GeBi2SeTe3 (R3m), nanosheet, 1 ML by rev-vdW-DF2 (remark: doubtful: the gap is so narrow that the bands may be crossed or inverted) → calculated band-gap energy 0.1 eV
zinc-blende InSb(110) surface (F-43m), 9.2 Å slab by DFT-PBEsol → calculated band-gap energy 0.7 eV [expt.: bulk InSb (sphalerite, F-43m): band gap = 0.18 eV (at Γ)]
orthorhombic CoMnSi(100) surface, 11.4 Å slab by DFT (LDA) → calculated band-gap energy 0.0 eV
SiGe(100) surface (Iba2), 10.2 Å thick hydrogen-passivated film by DFT-PBE (remark: doubtful: the gap is so narrow that the bands may be crossed or inverted) → calculated band-gap energy 0.1 eV [expt.: Si0.5Ge0.5 (alloy, amorphous): optical gap = 1.43 eV (film, hydrogenated a-Si,Ge:H, about 50 at.% Ge, magnetron sputtered, Tauc plot)]
ZrGeO4 (P2_1/c) by PBE0 → calculated band-gap energy 5.4 eV
GaSb, (110) thin film, roughly 9 angstroms thick by DFT (LDA) → calculated band-gap energy 0.4 eV
Ti2PtZn (P4mm), (110) surface, 9.1 Å film by DFT-PBE → calculated band-gap energy 0.0 eV
Hf4S4Te3Se, nanosheet by DFT-HSE06 → calculated band-gap energy 0.4 eV
TiK2F6 (P-3m1) by AM05 → calculated band-gap energy 4.9 eV
LaSi2NbO8 (I-4m2) by HSEsol → calculated band-gap energy 3.9 eV
Ti4NbHf3Si8 (Pmm2) by AM05 → calculated band-gap energy 0.0 eV
bct Si (I4/mmm) by PBE0 → calculated band-gap energy 1.7 eV [expt.: Si (diamond cubic, Fd-3m): band gap = 1.17 eV (0 K, literature experimental gap versus temperature)]
CuNaSe(100) surface (P4/nmm), 6.0 Å slab by DFT-PBEsol → calculated band-gap energy 0.4 eV
NbHf5C6(010) surface (C2/m), 4.9 Å slab by DFT-r2SCAN → calculated band-gap energy 0.0 eV
NiCoGeSi(100) surface (P2_1), 9.2 Å slab by DFT-r2SCAN → calculated band-gap energy 0.0 eV
Ga2TeSe (R3m) by PBE+D3(BJ) → calculated band-gap energy 0.3 eV [expt.: GaTe0.5Se0.5 (alloy, monoclinic, C2/m): band gap = 1.8 eV (nanostructure, photoluminescence)]
α-cristobalite SiO2(001) surface (P4_12_12), 5.2 Å slab by HSE06@PBE → calculated band-gap energy 5.3 eV [expt.: bulk SiO2 (phase not stated): band gap = 9.0 eV (300 K)]
Si4Ge3C (P3m1) by DFT-PBE → calculated band-gap energy 0.0 eV
Ge5C3(010) surface (Cm), 8.4 Å slab by DFT-PBEsol → calculated band-gap energy 0.0 eV
trigonal Te (P3121), (0001) surface, 4.0 Å film by PBEsol+D3 → calculated band-gap energy 0.0 eV [expt.: bulk Te (P3121): band gap = 0.32 eV (300 K, direct)]
orthorhombic NiTa2Se5 by vdW-DF → calculated band-gap energy 0.0 eV
rock-salt CaSe(110) surface (Fm-3m), 12.5 Å slab by DFT-r2SCAN → calculated band-gap energy 2.3 eV [expt.: bulk CaSe (NaCl type, Fm-3m): band gap = 3.85 eV (single crystal, 2 K, indirect, X conduction band to Γ valence band)]
In5P2Sb3 (Imm2), (100) surface, 8.9 Å film by DFT-r2SCAN → calculated band-gap energy 1.3 eV
Sb2AsClBr2 (Pmn2_1), nanosheet, number of layers: 2 by HSE06@PBE (remark: doubtful: the cells may differ in a second way, such as a distortion that only some of them made, so their differences needn't come from the stated change) → calculated band-gap energy 1.6 eV
monoclinic Ga2Se3(010) surface, 17.5 Å slab by HSE06@PBE → calculated band-gap energy 2.1 eV [expt.: bulk Ga2Se3 (β, Cc): band gap = 1.98 eV (300 K, indirect, optical absorption)]
AlInN2(110) surface (I-42d), 6.6 Å slab by HSE06@PBE → calculated band-gap energy 2.0 eV [expt.: Al0.5In0.5N (alloy, wurtzite, P63mc): optical gap = 2.56 eV (film, sputtered on sapphire, degenerate n-type 10^20-10^21 cm-3, Burstein-Moss shifted)]
wurtzite ZnS(10-10) surface (P6_3mc), 13.3 Å slab by HSE06@PBE → calculated band-gap energy 3.3 eV [expt.: bulk ZnS (2H, P63mc): band gap = 3.91 eV (2 K, gap at Gamma)]
LuN (Fm-3m) by DFT-HSE06 → calculated band-gap energy 1.1 eV [expt.: band gap = 1.55 eV (rock-salt)]
AlGaInAs3 (P3m1) by revPBE → calculated band-gap energy 0.0 eV
Mg2SSe (R-3m), (11-20) surface, 7.5 Å film by DFT-r2SCAN → calculated band-gap energy 2.1 eV
Au2Pd (Cmcm) by DFT (LDA) → calculated band-gap energy 0.0 eV
ZnMgSe2, (11-20) thin film, about 8 Å thick, with tellurium in place of the outermost selenium by PBE+U → calculated band-gap energy 2.4 eV